Simulation summary

ordered W$_{0.25}$Mo$_{0.75}$Se$_{2}$ in #187 (+0.5% uniaxial strain along [1-100]) was studied in r²SCAN+D3(BJ), where its calculated bandgap energy equals 0.86 eV. Within DFT (LDA), ordered Ti$_{0.5}$Hf$_{0.5}$O$_{2}$ in #216 (+1% biaxial strain in the (001) plane) is found to have a cell volume per atom of 26.4 Å³/atom. Fe$_{4}$Pt in #139 was studied in MACE-MPA-0 (machine-learned potential), where its K$_{0}$ equals 188 GPa. Within GFN1-xTB (tight binding), W$_{3}$ZrSe$_{8}$ in #187 (remark: doubtful: the gap is so narrow that the bands may be crossed or inverted) is found to have a calculated direct gap E$_{g}$,dir of 0.323 eV. B$_{2}$NSb in #160 was studied in DFT-PBE, where its average DOS within approximately ±0.2 eV of the Fermi level equals 0.201 states/eV per atom and its average band velocity magnitude at E$_{F}$ equals 4.146 10⁵ m/s. Hf$_{2}$Zr$_{4}$C$_{3}$N$_{3}$ in #12 (+1.2% biaxial strain in the (100) plane) was studied in DFT-PBE, where its a-axis lattice constant equals 10.32 Å, its unit-cell edge length b equals 4.684 Å, its cell parameter along the c axis equals 6.642 Å, its crystal density equals 8.733 g/cm3, its average nearest-neighbour interatomic distance equals 2.298 Å and its minimum distance from Zr to its nearest neighbors equals 2.303 Å. A freestanding sheet of NbSe$_{2}$ was studied in MS2 (remark: without LO-TO splitting), where its highest phonon wavenumber at q = 0 (without LO–TO splitting) equals 314 1/cm. Within HSE06@PBE, ordered CsGeCl$_{1.5}$Br$_{1.5}$ in #115 is found to have a calculated bandgap energy of 0.98 eV. A freestanding sheet of Bi$_{2}$InSbTe$_{6}$ (+0.5% biaxial strain in its plane) was studied in PW91 (remark: doubtful), where its conduction band minimum below the vacuum level equals 4.96 eV. Within PET-OMat-S (machine-learned potential), NaCl-type CaTe is found to have a cell volume per atom of 32.8 Å³/atom. In the lab, CaTe (Fm-3m) shows a volume of 31.93 Å³/atom (diffraction). Al$_{6}$Sb$_{5}$As in #6 was studied in DFT-PBEsol, where its cell volume per atom equals 28.2 Å³/atom. ZrVSe$_{4}$ in #7 (-1.2% biaxial strain in the (001) plane) was studied in DFT-HSE06, where its calculated bandgap energy equals 0.00 eV. PtCu$_{2}$Al$_{3}$ in #42 was studied in DFT-PBE (remark: doubtful: it includes the strain energy of another functional's geometry), where its formation energy from the elements equals -0.30 eV per atom. Within DFT-HSE06, Se in #152 is found to have a calculated direct gap E$_{g}$,dir of 1.133 eV. In experiments on it, the smallest direct gap is 1.95 eV (at an unstated temperature). alpha-Ge$_{3}$N$_{4}$ (+2% biaxial strain in the (10-10) plane, other dimensions held) was studied in DFT-PBEsol, where its calculated direct gap E$_{g}$,dir equals 1.864 eV. Within DFT-PBEsol, Ba$_{2}$BiTaO$_{6}$ in #148 (+1.6% biaxial strain in the (0001) plane) is found to have a cell volume per atom of 15.8 Å³/atom. WHfCN in #123 was studied in LDA (VWN), where its average DOS within approximately ±0.2 eV of the Fermi level equals 0.491 states/eV per atom and its average band velocity magnitude at E$_{F}$ equals 6.449 10⁵ m/s. Within DFT-r2SCAN, SiSeBr$_{2}$ in #12 (on the lattice of SiTeBr2) is found to have an average DOS within approximately ±0.2 eV of the Fermi level of 0.291 states/eV per atom. Within MACE-MPA-0 (machine-learned potential), L21 Co$_{2}$FeSi (remark: without LO-TO splitting) is found to have a highest phonon wavenumber at q = 0 (without LO–TO splitting) of 290 1/cm. CsK3Hg4Sb4 in P2/m (+4.5% uniaxial strain along [100]) was studied in DFT-PBE (remark: doubtful), where its strain energy equals 8.739 meV per atom. Within DFT-PBE, ordered In$_{0.5}$Ga$_{0.25}$Al$_{0.25}$Sb in #42 (-0.75% biaxial strain in the (001) plane) is found to have a strain energy of 0.636 meV per atom and an average in-plane normal stress (+ tensile, − compressive) of -0.429 GPa. Within DFT-PBE, La$_{2}$FeScO$_{6}$ in #123 (remark: doubtful) is found to have an average DOS within approximately ±0.2 eV of the Fermi level of 0.439 states/eV per atom, a spin polarization near E$_{F}$ of -88.59 % and a max. atomic spin moment m$_{s}$ of 1.655 μB. Within CHGNet 0.3.0 (machine-learned potential), Pt$_{4}$MgPb in #187 (at 10 GPa) is found to have a cell volume per atom of 16.3 Å³/atom. Within MS2, Ag in #12 (+2.4% biaxial strain in the (001) plane, other dimensions held) is found to have an average DOS within approximately ±0.2 eV of the Fermi level of 0.282 states/eV per atom and an average band velocity magnitude at E$_{F}$ of 13.76 10⁵ m/s. Within GW (G0W0@PBE), monoclinic NaOH (+1.5% uniaxial strain along [010]) is found to have a calculated bandgap energy of 5.88 eV. Within DFT-PBE, ordered Cs$_{0.5}$Rb$_{0.5}$Cl in #123 (-1% biaxial strain in the (001) plane) is found to have a static relative permittivity of 9.2. Within DFT-HSE06, Li$_{4}$MnCo$_{3}$O$_{8}$ in #166 (-3% biaxial strain in the (0001) plane) is found to have a net spin moment of 0.12 μ_B/atom. ordered In$_{0.25}$Ga$_{0.75}$S in #156 was studied in PET-OMAD-S+D3(BJ) (machine-learned potential), where its formation energy from the elements equals -0.68 eV per atom. ordered Cd$_{0.5}$Zn$_{0.5}$Te in #156 (-3% uniaxial strain along [11-20]) was studied in bond-order (force field), where its lowest Γ-point phonon frequency excluding acoustic modes (imaginary reported as negative) equals 60.67 1/cm. Within DFT-PBEsol, Li2Ag4O3 in P-3m1 is found to have an a-axis lattice constant of 3.071 Å, a cell parameter along the c axis of 13.77 Å, a crystal density of 7.281 g/cm3, an average nearest-neighbour interatomic distance of 2.159 Å, a minimum distance from Li to its nearest neighbors of 1.910 Å and a longest Li bond length in the first coordination shell of 1.910 Å. Within DFT-PBEsol, Fe2GaN in P21 (+3% biaxial strain in the (010) plane, other dimensions held) is found to have a net spin moment of 0.49 μ_B/atom. Within PET-OMat-S (machine-learned potential), ordered Ga$_{0.5}$Al$_{0.5}$As$_{0.5}$Sb$_{0.5}$ in #160 (+2% uniaxial strain along [0001], other dimensions held) is found to have a lowest Γ-point phonon frequency excluding acoustic modes (imaginary reported as negative) of 60.33 1/cm.